Simulation summary

KTl2F3 [Immm] was studied in r2SCAN meta-GGA, where its volume equals 21 Å³/atom.

Within r2SCAN+rVV10, Rb3Ce2ThS6 [C2/m] is found to have a volume of 29 Å³/atom.

Within r2SCAN+rVV10, La3ZnN [Pm-3m] is found to have a volume of 26 Å³/atom.

Within r2SCAN meta-GGA, FePt3 [P6_3/mmc] is found to have a volume of 15 Å³/atom. In experiments on FePt3 (Pm-3m), the volume is 14.42 Å³/atom (diffraction).

LiTlSrF6 [P312] was studied in r2SCAN meta-GGA, where its volume equals 15 Å³/atom.

Within r2SCAN meta-GGA, CaLaPt8Ga2 [P6/mmm] is found to have a volume of 18 Å³/atom.

Within r2SCAN meta-GGA, NdRu4B4 [I4_1/acd] is found to have a volume of 12 Å³/atom.

Zn2InGa2 [P4/mbm] was studied in r2SCAN meta-GGA, where its volume equals 18 Å³/atom.